Computed values

Formula, Space group, Case, Theory, Remark, Result, experiment
ordered In₀.₈Ga₀.₂P, I-4, -, DFT (PBEsol), doubtful, mean electronic dielectric constant ε_∞ 11.35; n_∞ (orientational average) 3.369, -
As₂SSe₂, C2/m, at 1 GPa, rMS-RPBEl, -, average electron effective mass 0.15 mₑ, -
Ba3SnO5, P-43m, on the lattice of Ba3GeO5, DFT (r2SCAN), -, calculated minimum direct band gap 1.738 eV, -
ordered Ga₀.₇₅Al₀.₂₅Te₀.₂₅Se₀.₇₅, P3m1, at 3 GPa, rev-vdW-DF2, -, cell volume per atom 24.4 Å³ per atom, -
WTe₃, Cmcm, -, DFT (r2SCAN), -, density of electronic states g(E) within roughly 0.2 eV on either side of the Fermi level 0.364 states/eV per atom, -
ordered VSnS₃.₅Se₀.₅, P3m1, at 1 GPa, hybrid DFT (HSE06), "doubtful: the average over energy may be far from the value at the Fermi level itself, and can even change the other way", density of electronic states g(E) within roughly 0.4 eV on either side of the Fermi level 0.071 states/eV per atom, -
Al₂V₅C₃, R-3m, +4.5% shear strain between [1-100] and [11-20], DFT (r2SCAN), -, average nearest-neighbor distance 2.137 angstrom; min. V–1NN distance 1.970 angstrom; distance from V to its farthest first-shell neighbor 2.102 angstrom, -
Ti₄MgCaO₁₀, Amm2, -1% uniaxial strain along [001], hybrid DFT (HSE06), -, distance from O to its farthest first-shell neighbor 2.130 angstrom, -
Mg₆FeGe₂, P-62m, -, DFT-LDA, -, density of electronic states g(E) within roughly 0.2 eV on either side of the Fermi level 0.448 states/eV per atom; spin polarization around the Fermi energy -13.57 %; highest spin moment of any atom 1.714 μB, -
Heusler AlCo₂Nb, -, -, DFT (r2SCAN), -, density of electronic states g(E) within roughly 0.2 eV on either side of the Fermi level 0.212 states/eV per atom; avg. Fermi velocity v_F 4.637 10⁵ m/s; spin polarization around the Fermi energy 99.98 %; highest spin moment of any atom 1.189 μB, ordered moment 0.67 μB (for Co)
Mg₂PbCuO₄, Pmm2, -, r2SCAN+rVV10, -, highest spin moment of any atom 0.623 μB, -
Cs₃SO₄Br, P-43m, -, DFT (PBEsol), without LO-TO splitting, top zone-centre optical mode 999 cm⁻¹, -
RhNiAgIn3, Amm2, -, WC, -, density of electronic states g(E) within roughly 0.2 eV on either side of the Fermi level 0.448 states/eV per atom, -
La4PdO7, C2/m, -4.5% uniaxial strain along [100], DFT (PBEsol), doubtful: the gap is so narrow that the bands may be inverted, m_h* (harmonic average over directions) 1.978 mₑ, -
SnZrPb₂O₆, Pmm2, +1% biaxial strain in the (001) plane, WC, -, cell volume per atom 14.5 Å³ per atom, -
Au2Se, Pn-3m, -, DFT (r2SCAN), -, cell volume per atom 28.6 Å³ per atom, -